DFT results

CsRbMn2O3 in Pnma, #62 was studied in PBE+U, where its lattice parameter a equals 12.15 Å, its cell length b equals 6.429 Å and its c-axis length equals 8.757 Å.
BaSrZr2O6 in I-42m, #121 was studied in DFT (PBE), where its lattice parameter a equals 5.888 Å, its c-axis length equals 8.454 Å, its D_calc equals 5.704 g/cc and its mean nearest-neighbor separation equals 2.237 Å.
Bi4PO4I in C2/m was studied in DFT (PBEsol), where its lattice parameter a equals 12.70 Å, its cell length b equals 3.857 Å, its c-axis length equals 8.153 Å, its D_calc equals 9.120 g/cc, its mean nearest-neighbor separation equals 2.414 Å and its lattice parameter β (conventional cell) equals 105.3 degrees.
W2MoSi6 in C2/m, #12 (+0.75% uniaxial strain along [100]) was studied in DFT (PBEsol), where its lattice parameter a equals 8.514 Å, its cell length b equals 3.194 Å, its c-axis length equals 9.608 Å, its D_calc equals 8.694 g/cc, its mean nearest-neighbor separation equals 2.601 Å and its minimum first-shell coordination distance d_min of Si equals 2.599 Å.
In the lab, NiTe2 (P-3m1) shows a = 3.855 Å (CdI2 type) and a density of 7.58 g/cm³ (melonite, 298 K, X-ray cell volume). 1T-nickel ditelluride in P-3m1, #164 was studied in PBE+D3(BJ), where its lattice parameter a equals 3.837 Å, its c-axis length equals 5.121 Å, its D_calc equals 7.984 g/cc and its mean nearest-neighbor separation equals 2.575 Å.
Within DFT (PBE), KLaSn2O6 in P4/mmm, #123 (at 2.5 GPa) is found to have a lattice parameter a of 4.071 Å, a c-axis length of 8.217 Å, a D_calc of 6.237 g/cc, a mean nearest-neighbor separation of 2.197 Å, a minimum first-shell coordination distance d_min of O of 2.020 Å and a maximum distance from O to its first-shell neighbors of 2.089 Å.
YCr2Fe10 in Immm, #71 was studied in DFT (PBE), where its lattice parameter a equals 4.663 Å, its cell length b equals 8.346 Å and its c-axis length equals 8.434 Å.
In experiments on Co2Si (C37, Pnma), the density is 7.28 g/cm³. In experiments on Co2Si (Pnma), a = 4.918, b = 3.738, c = 7.109 Å (diffraction, on the paper's own axes). orthorhombic dicobalt silicide (spins ferromagnetic) was studied in DFT (PBE), where its lattice parameter a equals 4.879 Å, its cell length b equals 3.712 Å, its c-axis length equals 7.035 Å, its D_calc equals 7.609 g/cc and its mean nearest-neighbor separation equals 2.304 Å.